ordered AlSe$_{0.75}$S$_{0.25}$ [P3m1, #156], +1% [11$\bar{2}$0] uniaxial strain; PBE+D3(BJ); average volume per atom: 23.9 Å³/atom
CoRh$_2$O$_4$ [Fd$\bar{3}$m, #227], biaxial ε$_∥$ = -2.25%, (001) plane; DFT (PBE); average volume per atom: 11.0 Å³/atom
Ag3Sb [Pmm2], -0.8% uniaxial strain along [100]; r2SCAN meta-GGA; average volume per atom: 19.6 Å³/atom [experiment: unstrained Ag3Sb (Pmm2): volume 18.93 Å³/atom (diffraction)]
CaRuO$_2$Se [P4/mmm, #123], at a pressure of 10 GPa; DFT (PBE); average volume per atom: 14.9 Å³/atom
WNb$_2$C$_3$ [P$\bar{3}$m1, #164], biaxial ε$_∥$ = +1%, (0001) plane; PET-OMAD-S (machine-learned potential); average volume per atom: 10.9 Å³/atom
ordered InP$_{0.4}$As$_{0.6}$ [Imm2, #44]; DFT (PBEsol); average volume per atom: 27.1 Å³/atom
ordered Ga$_{0.5}$Al$_{0.5}$As$_{0.5}$Sb$_{0.5}$ [R3m, #160], biaxial ε$_∥$ = +0.8%, (0001) plane; DFT (PBE); average volume per atom: 27.4 Å³/atom
ordered Sn$_{0.25}$Si$_{0.75}$C [Amm2, #38], +3% [001] uniaxial strain; DFT (PBE); average volume per atom: 12.0 Å³/atom
Zr4HfO10 [R-3m]; DFT (PBEsol); average volume per atom: 10.8 Å³/atom
In3GaN4 [Cm], -1.2% biaxial strain in the (001) plane; GFN1-xTB (tight binding); average volume per atom: 15.9 Å³/atom
Zr$_2$Ni$_8$AgGa [R3m, #160], biaxial ε$_∥$ = -2%, (0001) plane; SevenNet-l3i5 (machine-learned potential); average volume per atom: 13.0 Å³/atom
LaIn2Sn [P4/mmm]; PET-MAD-S 1.6 (machine-learned potential); average volume per atom: 26.7 Å³/atom
Cr$_3$TaCN$_3$ [P3m1, #156], +1.6% [0001] uniaxial strain; PET-MAD-S 1.6 (machine-learned potential); average volume per atom: 9.0 Å³/atom
ThPt$_2$Si$_2$ [P4/nmm, #129], biaxial ε$_∥$ = -1%, (001) plane; CHGNet 0.3.0 (machine-learned potential); average volume per atom: 18.0 Å³/atom
NbWSe$_4$ [P$\bar{6}$m2, #187], biaxial ε$_∥$ = -2.4%, (0001) plane; GFN1-xTB (tight binding); average volume per atom: 17.6 Å³/atom
ordered GeZr$_{0.5}$Ti$_{0.5}$O$_3$ [Pmm2, #25]; DFT (PBE); average volume per atom: 13.9 Å³/atom
RuCoCu$_4$Al$_6$ [P2/m, #10], at a pressure of 6 GPa; PW91; average volume per atom: 13.4 Å³/atom
GePb4C4Sn [Imm2]; DFT (PBEsol); average volume per atom: 20.2 Å³/atom
Hg3Zn5S8 [Pm], +2% uniaxial strain along [010]; PET-OMAD-S (machine-learned potential); average volume per atom: 21.5 Å³/atom
Ca$_2$N [R$\bar{3}$m, #166]; PBE+D3(BJ); average volume per atom: 22.9 Å³/atom [experiment: volume 24.02 Å³/atom (298 K, diffraction)]
ZrNi$_6$Si$_6$ [P6/mmm, #191]; r2SCAN meta-GGA; average volume per atom: 12.1 Å³/atom
B3 ZnO, biaxial ε$_∥$ = -2%, (111) plane; Tersoff (force field); average volume per atom: 11.5 Å³/atom [experiment: unstrained ZnO (P63mc): volume 11.90 Å³/atom (293 K, diffraction)]
TiSi$_3$O$_8$ [Pmm2, #25]; MACE-MPA-0 (machine-learned potential); average volume per atom: 8.7 Å³/atom
Al$_3$P$_2$As [P3m1, #156], -1.5% [1$\bar{1}$00] uniaxial strain; DFT (PBE); average volume per atom: 21.6 Å³/atom